First-principles data

Compound & Space group & Case & Functional & Remark & Average volume per atom [Å3/atom] & experimental value \\
\hline
Hf2PdGa & Fm-3m & - & r2SCAN meta-GGA & - & 18.3 & - \\
MgCdSSe & P3m1 & P = 2 GPa & HSE06 hybrid DFT & - & 24.9 & - \\
YCuSe2 & P3m1 & - & r2SCAN meta-GGA & - & 23.1 & - \\
InNi2Ga & P4/mmm & - & r2SCAN meta-GGA & - & 13.5 & - \\
B2 VRu & - & - & MS1 & - & 13.3 & volume = 13.50 Å³/atom (diffraction) \\
Ir3Sn2Pb & R32 & - & N12 & - & 19.7 & - \\
YZnGa & P63mc & P = 8 GPa & HSE06 hybrid DFT & - & 18.5 & - \\
ScSBr & C2/m & - & r2SCAN+D3(BJ) & - & 27.9 & - \\
Se5S3 & P1 & - & HSE06+D3 & - & 30.3 & - \\
FrOsF6 & R-3m & - & r2SCAN+rVV10 & - & 18.7 & - \\
caesium platinide (Cs2Pt) & Fm-3m & - & PET-MAD-S 1.6+D3(BJ) (machine-learned potential) & - & 42.7 & - \\
W2Cr3Fe & Amm2 & - & r2SCAN+rVV10 & - & 12.9 & - \\
zinc-blende indium(III) phosphide & - & - & DFT-LDA & - & 25.1 & volume = 25.27 Å³/atom (diffraction) \\
ReOs & Pmma & - & GGA-PBEsol & - & 14.2 & - \\
RhCo2Al3 & P4/mmm & - & GGA-PBEsol & - & 11.9 & - \\
Be4CdTe5 & I-4m2 & -1.6% uniaxial deformation along [001] & PET-OMat-S (machine-learned potential) & - & 25.0 & - \\
CdMg2S2Se & Imm2 & - & r2SCAN+D4 & - & 24.4 & - \\
BaCu3In & I4mm & - & HSE06 hybrid DFT & - & 22.3 & - \\
ScCoZn & Imma & - & PET-OMat-S (machine-learned potential) & - & 15.0 & - \\
chalcopyrite zinc tin diarsenide & - & - & PET-OMat-S+D3(BJ) (machine-learned potential) & - & 25.3 & volume = 25.04 Å³/atom (diffraction) \\
ordered Cu5Sn0.5Ge0.5 & C2/m & P = 6 GPa & SG4 & - & 12.0 & - \\
Pb2Ag2SeTeF2 & P4mm & - & GGA-PBEsol & - & 20.7 & - \\
Sr5Mg & P4/mmm & - & r2SCAN meta-GGA & - & 50.2 & - \\
LiIrTe2 & P-3m1 & - & HSE06 hybrid DFT & - & 21.7 & - \\
Zr6PdSb & Pm-3 & - & MACE-MPA-0 (machine-learned potential) & - & 21.0 & - \\
KLaO2 & R-3m & at 2.5 GPa & GGA-PBEsol & - & 17.6 & KLaO2 (R-3m) at ambient pressure: volume = 18.49 Å³/atom (diffraction) \\
CuAuSn & I4mm & - & HSE06 hybrid DFT & - & 18.1 & - \\
MgSn2Zn2O5 & R3m & - & r2SCAN meta-GGA & - & 14.3 & - \\
AuAgF6 & R-3 & - & BEEF-vdW & doubtful: it relaxed to a cell whose proportions differ from the given one's by over 8% & 16.2 & - \\
blue gold (AuIn2) & - & +0.8% uniaxial deformation along [111] & PBEsol+SOC & - & 23.2 & unstrained AuIn2 (Fm-3m): volume = 22.91 Å³/atom (diffraction) \\
Hf3AuAl3Si2 & P-62m & - & r2SCAN meta-GGA & - & 16.9 & - \\
ScPt2Zn & P4/mmm & - & PET-OMAD-S (machine-learned potential) & - & 15.6 & - \\